rutile (TiO2) | GGA-PBE (remark: doubtful) | electron band mass: 0.87 m0 [experimental value: TiO2 (anatase, I41/amd): electron mass 1 m_e (approximate)]
famatinite Cu3SbS4 in I-42m, +3% biaxial strain in the (100) plane, other dimensions held | TPSS | near-Fermi-level density of states (DOS, window half-width ≈ 0.2 eV): 0.234 states/eV per atom
ordered Ta0.5Nb0.5P in C2, (010) in-plane biaxial strain of +1%, no out-of-plane cell relaxation | DFT-LDA | strain-induced change in total energy: 5.236 meV atom⁻¹ | mean biaxial stress (tension positive): 5.351 GPa
wurtzite BeTe, (0001) in-plane biaxial strain of -3.6%, no out-of-plane cell relaxation | SevenNet-l3i5 (machine-learned potential) | strain-induced change in total energy: 25.23 meV atom⁻¹ | mean biaxial stress (tension positive): -5.370 GPa
ordered H2Mg0.5Zn0.5O2 in C2/m, ε_[010] = -0.75%, uniaxial | DFT-LDA | strain-induced change in total energy: 0.200 meV atom⁻¹ | tension-positive uniaxial stress: -1.205 GPa
Cd4 Mn1 Se5 in R3m | revPBE | magnetic moment: 0.5 μB per atom
cubic BAs in F-43m, (001) in-plane biaxial strain of -0.8% | GFN1-xTB (tight binding) | strain-induced change in total energy: 1.738 meV atom⁻¹ | mean biaxial stress (tension positive): -2.689 GPa
K1 La1 O6 Sn2 in P4/mmm, ε_[001] = -2%, uniaxial | PBE+D3 (remark: doubtful) | direction-averaged hole mass mh (harmonic mean): 1.803 m0
O1 Sn1 in P63mc | DFT-LDA (remark: doubtful: it includes the strain energy of another functional's geometry) | enthalpy of formation: -1.1 eV atom⁻¹ [experimental value: O1 Sn1 (tetragonal, P4/nmm): formation enthalpy -286 kJ/mol]
In1 N2 Y1 in P4/mmm | DFT-LDA | incompressibility: 173 GPa
Cu1 Ti1 in R-3m | revTPSS (remark: doubtful: it includes the strain energy of another functional's geometry) | E − E(P-6m2): 3.59 meV atom⁻¹
Al1 C1 Na3 Se1 in Ima2 | WC | direction-averaged hole mass mh (harmonic mean): 1.615 m0
zincblende CdSe, (001) in-plane biaxial strain of +2% | GGA-PBE | volume per atom: 30 Å3/atom [experimental value: unstrained CdSe (P63mc): volume 28.05 Å³/atom (diffraction)]
ordered GaP0.5As0.5 in Pmn21 | GGA-PBEsol | electron band mass: 0.16 m0
B2 C1 Lu1 Ni2 in I4/mmm, (110) in-plane biaxial strain of -1% | PET-OMat-S (machine-learned potential) | strain-induced change in total energy: 2.829 meV atom⁻¹ | mean biaxial stress (tension positive): -4.339 GPa
cubic GeTe | DFT-LDA | volume per atom: 26 Å3/atom [experimental value: volume 27.27 Å³/atom (diffraction)]